Computed values

* CuAl [R-3m]: r2SCAN meta-GGA D(E) averaged from about 0.2 eV below to about 0.2 eV above EF 0.328 states/eV per atom, mean carrier speed at the Fermi energy 8.913 10⁵ m/s, Voigt–Reuss–Hill shear modulus 49.66 GPa, Hill Young's modulus EH 131.4 GPa, stiffness matrix element C11 173.9 GPa, stiffness matrix element C12 109.1 GPa; vs experimental value: CuAl (body-centred orthorhombic): Young's modulus = 138 GPa
* gallium sesquisulfide [P-3m1]: PBE0 calculated bandgap 1.6 eV; vs experimental value: Ga2S3 (monoclinic, Cc): band gap = 3.05 eV (single crystal, 300 K, thermoreflectance)
* In2Ga3AlSb6 [P3m1], +1% biaxial strain in the (0001) plane: PET-MAD-S 1.6 (machine-learned potential) average volume per atom 31 A^3/atom
* magnesium ferrite [I4₁/amd]: DFT (PBEsol) highest spin magnetic moment among all atomic sites 3.730 μB; vs experimental value: MgFe2O4 (spinel, Fd-3m): ordered moment = 2.48 μB (for Fe, Fe3+ on octahedral B site, 14 mol% Mg on A sites, neutron diffraction)